* Al3GaC2O2 (Fmm2): HSE06 volume per atom 11.4 Å3/atom
* RuO2 (P42/mnm): r²SCAN volume per atom 10.4 Å3/atom; vs expt.: volume 10.46 Å³/atom (diffraction)
* CsPbBr3 (I4/mcm): HSE06 computed lowest direct bandgap 2.493 eV
* Mo-Ag compound Mo3Ag (Immm): SG4 volume per atom 15.7 Å3/atom
* Mg2La2Pd (I4/mmm), +1.5% biaxial strain in the (001) plane: r²SCAN E_strained − E_unstrained 2.274 meV per atom, mean biaxial stress (tension positive) 0.885 GPa
* MgRh3B (magnesium rhodium boride) (P63/mmc): PBEsol intrinsic resistivity at 300 K 28.8 uOhm cm
* Mg-Y-Fe compound Mg2YFe2 (I4/mmm): SevenNet-0 (machine-learned potential) Hill shear modulus 7.06 GPa, Young's modulus (Voigt–Reuss–Hill average) 20.21 GPa, elastic stiffness constant C11 59.10 GPa, elastic stiffness constant C12 50.72 GPa, elastic stiffness constant C13 46.23 GPa, elastic stiffness constant C33 49.58 GPa
* InAlGa3PAs4 (Cm): HSE06 density 4.831 g cm⁻³, average nearest-neighbour interatomic distance 2.445 angstrom, lattice parameter a 13.42 angstrom, unit-cell edge length b 4.044 angstrom, c 9.921 angstrom, β angle of the conventional unit cell 119.5 degrees
* LuMgNO (P4/mmm): vdW-DF2 electron effective mass m* 0.21 m_0
* Ni3N (P6322), -1.2% biaxial strain in the (10-10) plane: r²SCAN+rVV10 density of states N(E) averaged over approximately E_F ± 0.2 eV 0.544 states/eV per atom, E_strained − E_unstrained 2.711 meV per atom, mean biaxial stress (tension positive) -3.907 GPa
* ordered Bi2Se0.5Te2.5 (C2/m): PET-OMat-S (machine-learned potential) minimum optical phonon frequency ω_min at the Γ point (imaginary modes negative) -31.14 cm-1
* Ge5Si3 (Cm), +1% biaxial strain in the (010) plane: HSE06 first-shell Si bond distance (max.) 2.434 angstrom, strain component in the direction normal to (010) -0.402 %
* TaCo2Al (Fm-3m): r²SCAN (remark: without LO-TO splitting) ω_max(Γ) 325 cm-1
* MgLaCuP2 (magnesium lanthanum copper phosphide) (P3m1), -0.8% biaxial strain in the (11-20) plane: r²SCAN+SOC volume per atom 20.4 Å3/atom
* InPbSb (P63mc): HSE06 elastic stiffness constant C44 24.03 GPa, Poisson's ratio (Voigt–Reuss–Hill average) 0.219, longitudinal sound velocity v_l (polycrystalline) 2.353 km/s, v_t (polycrystal) 1.411 km/s, θ_D from elastic constants 146.3 K
* NiS2 (nickel sulfide) (Pa-3), on the lattice of AgS2: HSEsol magnetic moment per atom 0.67 μB per atom